With r2SCAN meta-GGA, we obtain for the (100) facet of ZrGaSe (P4/nmm) (film thickness 3.7 Å) a work function of 4.56 eV.
Calculations on the (11-20) facet of Mg4IrPtSi2 (P-6m2) (film thickness 8.4 Å) with GGA-PBEsol yield a density of states within about 0.2 eV of the Fermi level of 0.306 states/eV per atom.
Calculations on MgMn2Rh3 (P4/mmm) with PBEsol+DMFT yield a largest lasting moment of a d shell in the paramagnet of 3.793 μB and a largest instantaneous moment of a d shell of 3.927 μB.
With HISS, we obtain for ScCu4P2 (P4_2/mnm) a density of states within about 0.4 eV of the Fermi level of 0.180 states/eV per atom.
Calculations on neutral O at an interstitial site in YAl6 (P4/nbm) (simulation box of 28 atoms) with r2SCAN meta-GGA yield a largest shift of a host atom of 0.299 Å.
Calculations on rhombohedral PuGa3 with GGA-PBEsol yield a density of states within about 0.4 eV of the Fermi level of 1.248 states/eV per atom and a largest spin moment on one atom of 4.868 μB.
Measurements on SnSe (orthorhombic (GeS-type, Pnma)) find an electron affinity of 4.03 eV ((100) face, photoemission plus optical absorption). With r2SCAN meta-GGA, we obtain for the (110) facet of tin selenide (I4/mmm) (film thickness 9.1 Å) an electron affinity of 4.14 eV.
Calculations on a neutral S monovacancy in a sheet of ordered GaTe0.5S0.5 (simulation box of 48 atoms) with GGA-PBEsol (remark: doubtful) yield an electron affinity of 4.12 eV.
With GGA-PBEsol, we obtain for hexagonal LaH3O3 a computed band gap of 3.69 eV.
With HSE06 hybrid DFT, we obtain for Ba substituting for Sr (site 2 of 2) in Sr3ScFe2O9 (P-3m1) (1 in 9) a density of states within about 0.4 eV of the Fermi level of 0.105 states/eV per atom, a spin polarisation near the Fermi level of 96.34 %, a net spin moment of the cell of 21 μB and a largest spin moment on one atom of 3.415 μB.
With r2SCAN meta-GGA, we obtain for the (001) facet of Fe3Co2Ni7 (C2) (film thickness 6.0 Å) (remark: doubtful) a spin polarisation near the Fermi level of -80.62 %.
Calculations on a neutral Na monovacancy (16-fold site) in Na6CoSe4 (P6_3mc) (simulation box of 44 atoms) with GGA-PBEsol yield a net spin moment of the cell of 13 μB and a largest spin moment on one atom of 2.265 μB.
With OFR2, we obtain for a substitutional Ir impurity in silver (1-in-27 replacement) (remark: doubtful) a density of states within about 0.4 eV of the Fermi level of 0.269 states/eV per atom.
Calculations on the (10-11) facet of α-boron (film thickness 4.0 Å) with SOGGA yield a surface energy of 2.57 J/m².
Calculations on an ultrathin sheet of HfZr2S3Se3 (R3) (3L) with r2SCAN+D3(BJ) (remark: doubtful) yield an ionization energy of 6.21 eV.
Calculations on the (100) facet of SrMgPt2Sn (I-4m2) (film thickness 6.5 Å) with GGA-PBEsol yield a surface energy of 1.04 J/m².